v2-sregTM run on Zr2C [R-3m] finished: theoretical band-gap energy = 0.00 eV
GGA-PBEsol run on chalcopyrite AgGaS2 [I-42d], uniaxial ε_[001] = +1.5%, ε_⊥ = 0 (remark: without LO-TO splitting) finished: highest Γ-point phonon frequency = 344 1/cm [expt.: unstrained AgGaS2 (I-42d): highest zone-centre phonon 368.3 cm⁻¹ (E(TO) mode)]
rev-vdW-DF2 run on Zr2TaC3 [P-3m1] finished: N(E) within ~0.2 eV of E_F = 0.253 states/eV per atom
B1WC run on Al2B3N5 [Imm2], under biaxial strain of -1% in the (001) plane finished: theoretical minimum vertical band gap = 4.561 eV
r²SCAN run on HfPtAg [I4mm] finished: single-crystal elastic constant C13 = 110.8 GPa, single-crystal elastic constant C33 = 252.0 GPa, single-crystal elastic constant C44 = 71.33 GPa, Poisson's ratio (Voigt–Reuss–Hill average) = 0.324
BEEF-vdW run on ordered ZnSe0.5S0.25Te0.25 [Pm] (remark: doubtful: it relaxed to a cell whose proportions differ from the given one's by over 8%) finished: ΔE_f = -0.51 eV atom⁻¹
LDA run on HfPtZn2 [F-43m] finished: average volume per atom = 15.2 A^3/atom
LDA run on Al4CS4 [Cmc21] finished: directionally averaged hole effective mass (harmonic mean) = 0.830 m₀
r²SCAN run on Ga2AlBP4 [R3m] finished: length of lattice vector a = 3.709 angstrom, unit cell dimension c = 36.65 angstrom, density = 3.435 g/cm^3, mean distance to the closest neighbouring atom = 2.212 angstrom, minimum first-shell distance around Ga = 2.307 angstrom, distance from gallium to the furthest atom in its first coordination sphere = 2.351 angstrom
PBEsol+DMFT run on Ti3RuZn4 [P4/mmm] finished: maximum long-time d-shell magnetic moment in the paramagnetic phase = 0.548 Bohr magnetons, max. d-shell μ_inst = 1.801 Bohr magnetons, effective mass enhancement = 1.313
GFN1-xTB (tight binding) run on ordered Sn0.4Ge0.6 [Imma] finished: Voigt–Reuss–Hill shear modulus = 21.35 GPa, Young's modulus E in the Hill approximation = 57.92 GPa, Poisson's ratio (Voigt–Reuss–Hill average) = 0.357, Vickers hardness predicted by an empirical model = 3.224 GPa, longitudinal sound speed in the polycrystalline material = 4.163 km s⁻¹, aggregate shear-wave velocity V_S = 1.966 km s⁻¹
r2SCAN+D3(BJ) run on BeZn3At8 [C2] finished: average volume per atom = 40.2 A^3/atom
r²SCAN run on Ti3Sn [Pm-3m] (remark: without LO-TO splitting) finished: highest Γ-point phonon frequency = 249 1/cm
GGA-PBEsol run on Hg2ZnSTe2 [Cm] finished: ΔE_f = -0.27 eV atom⁻¹
HSE06 run on CdB2GeO6 [R-3] finished: K_0 = 162 GPa
rVV10 run on 1T-TiSe2, uniaxial strain ∥ [1-100]: -1.2% finished: theoretical band-gap energy = 0.00 eV [expt.: unstrained TiSe2 (1T, normal (undistorted) phase, P-3m1): band gap 0.08 eV (single crystal, ARPES)]
rVV10 run on Ge3S4Se2 [P3m1] finished: single-crystal elastic constant C33 = 35.30 GPa, single-crystal elastic constant C44 = 8.52 GPa, Poisson's ratio (Voigt–Reuss–Hill average) = 0.307
MACE-MPA-0 (machine-learned potential) run on CdS [R3m], +2.25% biaxial strain in the (0001) plane (remark: without LO-TO splitting) finished: highest Γ-point phonon frequency = 265 1/cm [expt.: CdS (F-43m): highest zone-centre phonon 246 cm⁻¹ (film, 4.1 nm, 100 K, in situ resonant Raman)]
MACE-MPA-0+D3(BJ) (machine-learned potential) run on Ba2HgO2Cl2 [C2/m] finished: lowest zone-centre optic mode frequency (negative when imaginary) = 67.83 1/cm
OFR2 run on W2Mo2Ir3Pt [Cmm2] finished: theoretical band-gap energy = 0.00 eV
LAK run on LaOBr [P4/nmm] (remark: doubtful: it includes the strain energy of another functional's geometry) finished: ΔE_f = -3.45 eV atom⁻¹
GGA-PBEsol run on MgCaZn3Te5 [Imm2] (remark: without LO-TO splitting) finished: highest Γ-point phonon frequency = 288 1/cm
PET-OMat-S (machine-learned potential) run on rhombohedral LiNbO3 [R3c], under 6 GPa pressure finished: average volume per atom = 10.5 A^3/atom [expt.: LiNbO3 (R3c) at ambient pressure: volume 10.55 Å³/atom (diffraction)]
r²SCAN run on NaLi2P [Fm-3m] finished: ΔE_f = -0.68 eV atom⁻¹
HSE06 run on AlGa3P4 [P3m1], +5.4% shear strain between [0001] and [1-100] finished: theoretical band-gap energy = 1.98 eV
GGA-PBEsol run on VNiGa [I4mm] (remark: without LO-TO splitting) finished: highest Γ-point phonon frequency = 268 1/cm
HSE06 run on ordered Mg0.25Cd0.5Hg0.25Te [P-42m], under 2 GPa pressure finished: theoretical minimum vertical band gap = 1.573 eV
LDA run on Ti6O [P-31m], uniaxial ε_[0001] = +3.6%, ε_⊥ = 0 finished: theoretical band-gap energy = 0.00 eV
PET-OMat-S (machine-learned potential) run on ZrV2N3 [P4/nmm] finished: average volume per atom = 10.2 A^3/atom
LC-ωPBE run on ordered Sn0.25Ge0.75Se0.75Te0.25 [Pm] finished: theoretical minimum vertical band gap = 4.509 eV
GGA-PBEsol run on Hf5BN4 [I4/m] (remark: without LO-TO splitting) finished: highest Γ-point phonon frequency = 682 1/cm
HSE06+D3 run on XeBr2 [I4/mmm] finished: theoretical band-gap energy = 3.42 eV